{"formula": "KMnF4", "sg": "I-4", "xc": "PBE", "largest atomic magnetic moment [μ_B]": 3.15, "Js [T]": 0.45, "E(lowest non-FM order) − E(FM) [meV per magnetic atom]": 13, "experimental value": "KMnF4 (P21/c): ordered moment 2.83 μB (for Mn, 1.5 K, neutron powder diffraction)"}
{"formula": "TiBeSi", "sg": "P63/mmc", "xc": "r2SCAN", "G [GPa]": 110.3, "Young's modulus (Y) [GPa]": 263}
{"formula": "VRuPt", "sg": "I41/amd", "xc": "r2SCAN", "magnetic moment [Bohr magnetons per atom]": 0.15}
{"formula": "K2MnVCl6", "sg": "P21/c", "xc": "PBE", "E_form [eV/atom]": -1.49}
{"formula": "LiCu2O2", "sg": "Pnma", "xc": "r2SCAN", "density [g/cm3]": 5.51, "energy relative to the most stable decomposition products [meV/atom]": -19, "cohesive energy of the solid [eV/atom]": 4.11}
{"formula": "BaSn2S4", "sg": "C2", "xc": "r2SCAN", "density [g/cm3]": 4.15, "cohesive energy of the solid [eV/atom]": 3.95}
{"formula": "B2H5Cl", "sg": "P21/m", "xc": "r²SCAN+rVV10", "calculated bandgap [eV]": 4.47}
{"formula": "Fe2VO5", "sg": "P-1", "xc": "r2SCAN", "largest atomic magnetic moment [μ_B]": 3.63, "Js [T]": 0.00, "E(lowest non-FM order) − E(FM) [meV per magnetic atom]": -98}